DFT (r2SCAN) predicts that Na2Mn2OSe2 (space group I4/mmm) has a mean atomic volume of 18.4 Å3/atom.
DFT (r2SCAN) gives Y3InO (space group P6_3/mmc) a mean atomic volume of 22.4 Å3/atom.
DFT (r2SCAN) predicts that Sr3Ca (space group C2/m) has a mean atomic volume of 53.2 Å3/atom.
r2SCAN+U predicts that MgMn5Ti(PO4)6 (space group P1) has a mean atomic volume of 12.7 Å3/atom.
DFT (r2SCAN) gives Ca3Rh4Sb4 (space group Immm) a mean atomic volume of 21.0 Å3/atom.
DFT (r2SCAN) predicts that MnRhZn2 (space group I4/mmm) has a mean atomic volume of 13.7 Å3/atom.
DFT (r2SCAN) predicts that LaMg9Zn3 (space group C2/m) has a mean atomic volume of 21.2 Å3/atom.
r2SCAN+rVV10 predicts that Cs2PaI6 (space group Fm-3m) has a mean atomic volume of 46.5 Å3/atom.
DFT (r2SCAN) gives KSr2NbO5 (space group Immm) a mean atomic volume of 15.8 Å3/atom.
r2SCAN+rVV10 predicts that Cu2IBr4 (space group P1) has a mean atomic volume of 28.9 Å3/atom.
DFT (r2SCAN) predicts that ScTi4Rh5 (space group P4/mmm) has a mean atomic volume of 15.1 Å3/atom.
DFT (r2SCAN) gives SrY3 (space group P-6m2) a mean atomic volume of 37.3 Å3/atom.
DFT (r2SCAN) gives MgCo2Ga3 (space group Cmcm) a mean atomic volume of 15.3 Å3/atom.
r2SCAN+rVV10 predicts that CsBaSb (space group P63/mmc) has a mean atomic volume of 41.3 Å3/atom.
DFT (r2SCAN) predicts that BaIrCu2 (space group R-3m) has a mean atomic volume of 21.6 Å3/atom.
DFT (r2SCAN) predicts that CuAu4Zn7 (space group P-1) has a mean atomic volume of 15.0 Å3/atom.
r2SCAN+rVV10 predicts that C14H20N2O (space group P-1) has a mean atomic volume of 7.6 Å3/atom.
r2SCAN+rVV10 gives Y7SbP5 (space group Cmcm) a mean atomic volume of 24.4 Å3/atom.
DFT (r2SCAN) predicts that Mg3Au2Sn (space group P4/mmm) has a mean atomic volume of 19.5 Å3/atom.
DFT (r2SCAN) predicts that CaPd2Al3 (space group P6/mmm) has a mean atomic volume of 17.9 Å3/atom. Experimentally, it has a volume of 17.88 Å³/atom (293 K, diffraction).
r2SCAN+rVV10 predicts that C14H22CoN4O10 (space group P-1) has a mean atomic volume of 8.7 Å3/atom.
DFT (r2SCAN) predicts that Zr5BBi3 (space group P6_3/mcm) has a mean atomic volume of 21.3 Å3/atom.
DFT (r2SCAN) predicts that ScMnC (space group C2/m) has a mean atomic volume of 11.9 Å3/atom.
r2SCAN+rVV10 predicts that C23H24Cl2CoN5O2P (space group P1) has a mean atomic volume of 10.1 Å3/atom.